## HfTiSe₂Te₂ [#164]
rVV10 results
remark: without LO-TO splitting
ω_max(Γ): 253 cm-1

## CdBePH [#156]
HSEsol results
minimum optical phonon frequency ω_min at the Γ point (imaginary modes negative): 73.17 cm-1

## LiHfPdAl [F-43m]
GGA-PBEsol results
static dielectric constant: 27

## defect chalcopyrite zinc gallium telluride
GGA-PBEsol results
remark: without LO-TO splitting
ω_max(Γ): 214 cm-1

## KCaBiI6 [P312], +1.6% biaxial strain in the (0001) plane, other dimensions held
r²SCAN results
minimum optical phonon frequency ω_min at the Γ point (imaginary modes negative): 20.82 cm-1
mean high-frequency relative permittivity: 3.762
long-wavelength index of refraction (isotropic average): 1.940
birefringence (ne − no): -0.137

## Cr2Co [Fd-3m], -1.5% biaxial strain in the (111) plane, other dimensions held
mBEEF results
calculated E_gap: 0.0 eV

## TaPd2Ni [P4/mmm], -3.6% biaxial strain in the (001) plane, other dimensions held
r²SCAN results
net magnetic moment μ: 0.2 μB/atom

## TiWAl [I4mm]
r²SCAN results
resistivity–mean free path product in the basal plane: 8.720 10⁻¹⁶ Ω m²
c-axis resistivity–mean free path product: 32.51 10⁻¹⁶ Ω m²

## Zn₃CdSSe₂Te [#1]
r2SCAN0 results
calculated direct band gap: 2.926 eV

## La2Hf2O7 [C2/m]
GGA-PBEsol results
volume per atom: 18 Å³/atom

## magnesium metastannate [#62]
GGA-PBEsol results
minimum optical phonon frequency ω_min at the Γ point (imaginary modes negative): -147.5 cm-1
mean high-frequency relative permittivity: 4.236
long-wavelength index of refraction (isotropic average): 2.058

## CaCdO₂ [#152]
HSE results
calculated direct band gap: 2.985 eV
VRH shear modulus G: 25.03 GPa
Young's modulus (Voigt–Reuss–Hill average): 68.94 GPa
elastic constant C11: 144.0 GPa
elastic constant C12: 95.19 GPa
elastic constant C13: 60.42 GPa
experimental value: Cd0.5Ca0.5O (alloy, Fm-3m): optical gap 2.83 eV